DFT results

At the GGA-PBEsol level, C substituting for As (next to 3 In and 3 Sc) in ScInAlAs3 in P3m1 (16.7% C) shows a lattice constant a of 3.683 Å, a lattice constant c of 9.500 Å, a mean distance from the doped site to its 6 nearest neighbours of 2.398 Å and a change in volume per atom of -8.208 %.

According to r²SCAN, manganese at the copper position (Mn$_{\mathrm{Cu}}$) in Co$_{3}$Cu$_{3}$NbTa in P-6m2 (16.7% Mn) has a lattice constant a of 5.191 Å, a lattice constant c of 4.179 Å, a mean distance from the doped site to its 12 nearest neighbours of 2.572 Å and a change in volume per atom of -0.660 %.

At the GGA-PBEsol level, Hf$_{3}$O$_{8}$Zr in P-42m shows a lattice constant a of 5.036 Å, a lattice constant c of 5.142 Å, a density of 9.610 g/cm³, a mean distance to the nearest neighbour of 2.057 Å and a mean distance from Hf to its 4 nearest neighbours of 2.056 Å.

According to GGA-PBEsol, γ-CuBr in F-43m has a lattice constant a of 5.611 Å, a density of 5.392 g/cm³, a mean distance to the nearest neighbour of 2.430 Å and a shortest distance between two atoms of 2.430 Å. When CuBr (F-43m) is measured, a = 5.68 Å (cubic) and the density is 5.05 g/cm³.

According to GGA-PBEsol, bromine at the selenium position (Br$_{\mathrm{Se}}$) in Cd$_{2}$HgSeTe$_{2}$ in P3m1 (1 in 4) has a lattice constant a of 4.565 Å, a lattice constant c of 11.02 Å, a mean distance from the doped site to its 4 nearest neighbours of 2.932 Å and a change in volume per atom of 2.570 %.

At the GGA-PBEsol level, hafnium at the zirconium position (Hf$_{\mathrm{Zr}}$) (site 3 of 3) in N$_{2}$TiZr in P2/m (25% Hf) shows a lattice constant a of 5.370 Å, a lattice constant b of 3.105 Å, a lattice constant c of 10.28 Å, a mean distance from the doped site to its 6 nearest neighbours of 2.243 Å and a change in volume per atom of -0.293 %.

According to GGA-PBE, MoP in P-6m2 (under -0.8% of biaxial strain in the (0001) plane) has a lattice constant a of 3.215 Å and a lattice constant c of 3.208 Å. Measurements on unstrained MoP (hP2, P-6m2) find a = 3.23 Å.

According to GGA-PBE, AsGa$_{2}$N in P3m1 has a lattice constant a of 3.630 Å and a lattice constant c of 6.098 Å.

According to GGA-PBE, AgCuIn4 in I422 has a lattice constant a of 6.775 Å and a lattice constant c of 5.727 Å.

According to LDA, a freestanding sheet of Bi$_{3}$SbSe$_{6}$ has a lattice constant a of 4.053 Å, a lattice constant b of 7.029 Å and a height between the outermost atoms of 6.935 Å.

At the r2SCAN+D3(BJ) level, nitrogen at the sulfur position (N$_{\mathrm{S}}$) (site 1 of 4) in Mo$_{3}$S$_{8}$Ta in P-6m2 (12.5% N) shows a lattice constant a of 3.173 Å, a lattice constant c of 24.00 Å, a mean distance from the doped site to its 3 nearest neighbours of 2.035 Å and a change in volume per atom of -4.538 %.

At the LDA level, WZ indium(III) phosphide shows a lattice constant a of 4.103 Å, a lattice constant c of 6.741 Å, a density of 4.927 g/cm³, a mean distance to the nearest neighbour of 2.516 Å and a shortest distance between two atoms of 2.516 Å. When InP (P63mc) is measured, a = 4.142, c = 6.801 Å (nanostructure, X-ray diffraction). When InP (cubic, F-43m) is measured, the density is 4.79 g/cm³.